Computed values

When LuNiP [F-43m] is calculated with LDA (remark: doubtful: it includes the strain energy of another functional's geometry), the formation enthalpy is -1.04 eV/atom.

When a freestanding sheet of trigonal HfSeTe [P3m1, trigonal] (3-layer stack) is calculated with PBE+D3(BJ), the cleavage energy is 0.48 J/m2.

When orthorhombic ordered Ga<sub>0.5</sub>Al<sub>0.5</sub>Sb [Pmc2<sub>1</sub>, orthorhombic] is calculated with PBEsol, the B<sub>0</sub> is 53 GPa.

When a substitutional Pd dopant in Pt (on 1 of 27 sublattice sites) is calculated with LDA, the DOS within ~0.4 eV of E<sub>F</sub> is 1.515 states/eV per atom.

We ran PBEsol on a Ga atom occupying a Cu lattice site in cubic CaCuH<sub>3</sub> [Pm-3m, cubic] (on 1 of 8 sublattice sites) and found that its substitutional energy is 2.01 eV.

We ran RPBE on the (10-10) surface of h-MgO [P63/mmc] (15.1 Å film) and found that its ionization potential is 5.05 eV. Experimentally, MgO (Fm-3m) has an ionisation energy of 6.7 eV (MIES).

We ran PBE on the (10-10) surface of h-ZrRuP [P-62m] (11.1 Å film) (remark: doubtful: it includes the strain energy of another functional's geometry) and found that its specific surface energy is 2.24 J/m2.

We ran HSE06@PBE on the (010) surface of PbSO3 [P21/m] (10.6 Å film) and found that its theoretical minimum direct band gap is 4.191 eV.

When the (11-20) surface of trigonal NbVN<sub>2</sub> [P3m1, trigonal] (slab thickness = 7.7 Å) is calculated with PBEsol, the avg. NN distance r<sub>NN</sub> is 1.891 Å, the separation of the film's two opposite outermost atomic planes is 6.410 Å and the minimum atomic pair distance r<sub>min</sub> is 1.817 Å.

When GaAlAsP [Pm] is calculated with PBEsol, the theoretical max. energy gap near E<sub>F</sub> is 1.110 eV and the theoretical energy of the lowest unoccupied state relative to the highest occupied state is 1.110 eV.

When a film, in (11-20) orientation, of ordered Sc<sub>0.5</sub>Al<sub>0.5</sub>N (approx. thickness: 9 Å, orientation: {110} (parent cubic basis), substitution: B for outermost Al) is calculated with r2SCAN, the ionization potential is 3.78 eV.

We ran LAK on trigonal Hf<sub>2</sub>ZrTa<sub>3</sub>N<sub>6</sub> [P3m1, trigonal] (remark: doubtful: it includes the strain energy of another functional's geometry) and found that its formation enthalpy is -1.43 eV/atom.

We ran PBEsol+D3 on the (111) surface of C [Fd-3m] (6.2 Å film, hydrogen-capped) (remark: doubtful) and found that its theoretical minimum direct band gap is 4.392 eV. Experimentally, bulk C (diamond, Fd-3m) has a smallest direct gap of 7.35 eV.

When a neutral Se-on-Te antisite defect (site 3 of 3) in monoclinic Mo<sub>4</sub>S<sub>4</sub>SeTe<sub>3</sub> [Pm, monoclinic] (24-atom supercell, elemental reference states) is calculated with PET-MAD-S 1.6+D3(BJ) (machine-learned potential), the defect formation energy is -0.68 eV.

When tetragonal K<sub>2</sub>HgO<sub>2</sub> [I4/mmm, tetragonal] is calculated with PBEsol, the volume is 21.1 Å³/atom. Measurements on it find a volume of 21.47 Å³/atom (diffraction).

When a neutral Zr-on-Ti antisite defect in orthorhombic Pb<sub>3</sub>ZrTi<sub>2</sub>O<sub>9</sub> [Cmm2, orthorhombic] (30-atom supercell, elemental reference states) is calculated with optB86b-vdW (remark: doubtful: it includes the strain energy of another functional's geometry), the defect formation energy is -0.74 eV.

We ran rev-vdW-DF2 on Ru and found that its DOS within ~0.4 eV of E<sub>F</sub> is 0.782 states/eV per atom.

When a freestanding sheet of MoS<sub>2</sub> is calculated with HSE06@PBE, the theoretical max. energy gap near E<sub>F</sub> is 2.402 eV and the theoretical energy of the lowest unoccupied state relative to the highest occupied state is 2.402 eV.

We ran r2SCAN on a neutral Mo vacancy (12-fold site) in tetragonal Mo<sub>3</sub>B<sub>2</sub> [P4/mbm, tetragonal] (30-atom host supercell) and found that its DOS within ~0.4 eV of E<sub>F</sub> is 0.467 states/eV per atom.

We ran PBE on the (010) surface of orthorhombic Ta<sub>2</sub>W<sub>3</sub> [Fmmm, orthorhombic] (slab thickness = 6.8 Å) (remark: doubtful: it includes the strain energy of another functional's geometry) and found that its specific surface energy is 2.94 J/m2.

We ran BLYP on a P atom occupying a S lattice site (site 1 of 2) in monoclinic Cd<sub>3</sub>SSe<sub>2</sub> [Cm, monoclinic] (on 1 of 6 sublattice sites) (remark: doubtful: it includes the strain energy of another functional's geometry) and found that its substitutional energy is 2.20 eV.

We ran r2SCAN on the (101) surface of tetragonal PtS [P4<sub>2</sub>/mmc, tetragonal] (slab thickness = 12.1 Å) and found that its theoretical energy band gap is 0.68 eV. Experiment gives bulk PtS (tetragonal, B17, P42/mmc) an optical gap of 0.8 eV (polycrystal).

We ran r2SCAN on As substituting for S in RbLaS2 [R-3m] (1 in 14) and found that its lattice constant a is 4.345 Å, its lattice parameter c is 22.94 Å, its avg. dopant–NN distance (3 neighbors) is 3.057 Å and its relative change in volume per atom is 1.173 %.

We ran PBE+D3(BJ) on Ba substituting for Sr in SrH4O3 [Pmc21] (1 in 4) and found that its lattice constant a is 3.743 Å, its b-axis lattice constant is 6.180 Å, its lattice parameter c is 6.693 Å, its avg. dopant–NN distance (20 neighbors) is 3.022 Å and its relative change in volume per atom is 3.684 %.

We ran PBE on white tin (Sn) and found that its DOS within ~0.2 eV of E<sub>F</sub> is 0.502 states/eV per atom and its avg. Fermi velocity v<sub>F</sub> is 12.39 10⁵ m/s.

When the (11-20) surface of TiWN [P3m1] (6.0 Å film) is calculated with LDA, the work function φ is 3.29 eV.

We ran LAK on ScRu [R-3m] and found that its DOS within ~0.4 eV of E<sub>F</sub> is 0.787 states/eV per atom.

When the (100) surface of monoclinic ordered CoGe<sub>0.5</sub>Si<sub>0.5</sub> [P2<sub>1</sub>, monoclinic] (slab thickness = 4.5 Å) is calculated with PET-OMat-S (machine-learned potential), the specific surface energy is 1.41 J/m2.

When rhombohedral Ti<sub>2</sub>NP [R-3m, rhombohedral] is calculated with optB88-vdW (remark: doubtful: the average over energy may be far from the value at the Fermi level itself, and can even change the other way), the DOS within ~0.4 eV of E<sub>F</sub> is 0.458 states/eV per atom.

When tetragonal TiNiSi [P4/nmm, tetragonal] is calculated with MACE-MPA-0 (machine-learned potential), the volume is 13.4 Å³/atom. Experiment gives TiNiSi (Pnma) a volume of 13.19 Å³/atom (diffraction).

We ran HSE06 on a neutral Se-on-Te antisite defect in trigonal WMoSe<sub>3</sub>Te [P3m1, trigonal] (24-atom host supercell) and found that its theoretical max. energy gap near E<sub>F</sub> is 1.168 eV and its theoretical energy of the lowest unoccupied state relative to the highest occupied state is 1.168 eV.

When the (010) surface of orthorhombic HfZrNbN<sub>3</sub> [Imm2, orthorhombic] (slab thickness = 4.5 Å) is calculated with PBEsol, the specific surface energy is 1.61 J/m2.